Calculated properties

compound  symmetry  system  functional  remark  result  measured
AlB5N6  P-62m  uniaxially strained by -1.5% along [1-100]  HSE06@PBE  -  calculated E_g (direct) 5.244 eV  -
anatase-type SnO2  -  -  rigid-ion Morse (force field)  without LO-TO splitting  ω_max(Γ) 773 cm-1  SnO2 (rutile, P42/mnm): highest zone-centre phonon 782 cm⁻¹ (single crystal, B2g)
TiC  P63/mmc  -  GFN1-xTB (tight binding)  -  cell volume per atom 11.6 A^3/atom  TiC (Fm-3m): volume 10.13 Å³/atom (diffraction)
HfNbO4  P21  -  PET-OMat-S (machine-learned potential)  -  G_Hill 87.03 GPa; Young's modulus (Voigt–Reuss–Hill average) 228.5 GPa; VRH Poisson's ratio 0.313; longitudinal wave speed c_L in a polycrystal 6.299 km/s; S-wave velocity of the polycrystalline material 3.286 km/s; θ_D^el 484.7 K  -
HfSSe  -  sheet  HSEsol  -  calculated E_gap 1.39 eV  -
SrPtSb  P-6m2  at the lattice parameters of BaPtSb  DFT (PBE)  without LO-TO splitting  ω_max(Γ) 164 cm-1  -
MgSiAs2  R-3m  -  DFT (PBEsol)  -  cell volume per atom 19.0 A^3/atom  -
wurtzite CdTe  P63mc  -  r2SCAN meta-GGA  without LO-TO splitting  ω_max(Γ) 143 cm-1  CdTe (F-43m): highest zone-centre phonon 141 cm⁻¹ (Raman scattering)
RbFe4O5F  C2/m  -  PBE+U  -  formation energy from the elements -1.50 eV per atom  -
LuYAl2O6  Fm-3m  -  HSE06@PBE  -  calculated E_g (direct) 4.807 eV  -
Mn2SeTe  -  sheet  optB88-vdW  not the ground state; doubtful  formation energy from the elements 0.05 eV per atom  -
anatase-type ZrO2  I41/amd  -  HSE06 hybrid DFT  -  calculated E_gap 5.62 eV  ZrO2 (phase not stated): band gap 5.8 eV
ZrSiC2  P63mc  uniaxially strained by -1.5% along [0001]  r2SCAN meta-GGA  without LO-TO splitting  ω_max(Γ) 840 cm-1  -
NbWMoSi6  Fmm2  +1.2% equibiaxial strain in (001)  r2SCAN meta-GGA  -  cell volume per atom 14.1 A^3/atom  -
In2PAs  R-3m  -  PW91  -  N(E) within ~0.2 eV of E_F 0.578 states/eV per atom; average Fermi velocity 6.608 10⁵ m/s  -
Mg3CdZn2S6  P3m1  -  MACE-MPA-0+D3(BJ) (machine-learned potential)  -  formation energy from the elements -1.13 eV per atom  -
CaZn3O4  I-42m  -  DFT-LDA  -  cell volume per atom 12.5 A^3/atom  -
SrAl2ZrO6  P4/mmm  -  GW (G0W0 from PBEsol)  -  calculated E_g (direct) 3.946 eV  -
MgSe  P63mc  applied [11-20]–[1-100] shear of +2.4%  DFT (PBE)  -  avg. NN distance r_NN 2.590 Å; distance from magnesium to the closest atom in its first coordination shell 2.588 Å; first-shell Mg bond distance (max.) 2.602 Å  -
Zr4PtSi3  Pm  -  MACE-MPA-0 (machine-learned potential)  -  cell volume per atom 18.3 A^3/atom  -
Rb2CsScF6  I4/m  -  DFT (PBEsol)  -  CBM effective mass 0.51 mₑ  -
PdCd3  Pm-3m  at the lattice parameters of ZrCd3  DFT (PBEsol)  -  N(E) within ~0.2 eV of E_F 0.331 states/eV per atom; average Fermi velocity 11.60 10⁵ m/s; G_Hill 15.94 GPa; Young's modulus (Voigt–Reuss–Hill average) 43.01 GPa; elastic stiffness constant C11 59.25 GPa; elastic stiffness constant C12 41.61 GPa  -
Rb3NiV2O8  P-3m1  -  PBE+U  -  cell volume per atom 16.8 A^3/atom  -
Ti4Cr2Ag3O13  C2/m  -  r2SCAN meta-GGA  -  maximum spin magnetic moment on a single atom 2.620 μ_B  -